First-principles data

1. C20H12N4S4 in C2/c: r2SCAN+D3(BJ) lattice parameter a 11.67 Å, lattice constant b 8.518 Å, density 1.662 g/cm3, average nearest-neighbor distance 1.253 Å, lattice angle β of the conventional cell 104.8 deg, minimum first-shell distance around S 1.609 Å [observed: a = 11.796, b = 8.562, c = 18.814 Å (single crystal, 293 K, single-crystal X-ray diffraction, on the paper's own axes)]
2. palmierite-type Ba3Nb2O8 in R-3m: r2SCAN lattice parameter a 6.060 Å, c-axis lattice parameter 21.35 Å, density 5.325 g/cm3, average nearest-neighbor distance 2.030 Å, minimum first-shell distance around Ba 2.569 Å, maximum first-shell bond length around barium 2.782 Å [observed: a = 6.048, c = 21.289 Å (diffraction)]
3. MoWPt4 in C2/m: r2SCAN lattice parameter a 4.831 Å, lattice constant b 8.313 Å, c-axis lattice parameter 4.830 Å, density 19.32 g/cm3, average nearest-neighbor distance 2.733 Å, lattice angle β of the conventional cell 110.0 deg
4. TeAsI in P2_1/m: HSE06+D3 lattice parameter a 7.025 Å, lattice constant b 4.030 Å, c-axis lattice parameter 7.047 Å, density 5.487 g/cm3, average nearest-neighbor distance 2.800 Å
5. N2O in Pnma, at 2 GPa: HSE06+D3 lattice parameter a 5.782 Å, lattice constant b 5.369 Å, c-axis lattice parameter 5.220 Å, density 1.804 g/cm3, average nearest-neighbor distance 1.144 Å, minimum first-shell distance around O 1.186 Å [observed: N2O (solid, Pa-3) at ambient pressure: density 1.605 g/cm³ (78 K)]
6. La4O3 in I4/mmm: r2SCAN lattice parameter a 5.128 Å, c-axis lattice parameter 10.55 Å, density 7.223 g/cm3, average nearest-neighbor distance 2.558 Å, minimum first-shell distance around La 2.550 Å, maximum first-shell bond length around lanthanum 2.638 Å
7. LuCu2O4 in I4_1/a, -2% [001] uniaxial strain: r2SCAN lattice parameter a 5.614 Å, c-axis lattice parameter 9.319 Å, density 8.277 g/cm3, average nearest-neighbor distance 1.938 Å, minimum first-shell distance around O 1.876 Å, maximum first-shell bond length around oxygen 1.880 Å
8. tetragonal CHN in I4mm, at 3 GPa: HSE06+D3 lattice parameter a 3.943 Å, c-axis lattice parameter 4.165 Å, density 1.386 g/cm3, average nearest-neighbor distance 1.105 Å, minimum first-shell distance around H 1.083 Å, maximum first-shell bond length around hydrogen 1.083 Å [observed: CHN (phase I (tetragonal, high-temperature), I4mm) at ambient pressure: a = 4.63, c = 4.34 Å (diffraction)]
9. Pb4S2SeTe in R-3m, 40% unlike-species pairs, R-3m ordering: r2SCAN lattice parameter a 4.360 Å, c-axis lattice parameter 42.66 Å, density 7.800 g/cm3, average nearest-neighbor distance 3.047 Å
10. Ga3PAs2 in I-4m2: r2SCAN lattice parameter a 3.956 Å, c-axis lattice parameter 16.77 Å, density 4.934 g/cm3, average nearest-neighbor distance 2.413 Å
11. β-MoB in Cmcm, +0.8% uniaxial strain along [010]: r2SCAN lattice parameter a 3.139 Å, lattice constant b 8.564 Å, c-axis lattice parameter 3.076 Å, density 8.576 g/cm3, average nearest-neighbor distance 2.080 Å, minimum first-shell distance around B 1.845 Å [observed: MoB (Cmcm): a = 3.142, b = 8.496, c = 3.072 Å (on the paper's own axes); unstrained MoB (β, Cmcm): density 8.4 g/cm³]
12. SrAl2O4 in P21, -1.5% biaxial strain in the (010) plane: r2SCAN lattice parameter a 5.090 Å, lattice constant b 8.921 Å, c-axis lattice parameter 8.326 Å, density 3.618 g/cm3, average nearest-neighbor distance 1.856 Å, minimum first-shell distance around O 1.735 Å [observed: SrAl2O4 (P21): a = 8.447, b = 8.816, c = 5.163 Å (diffraction, on the paper's own axes)]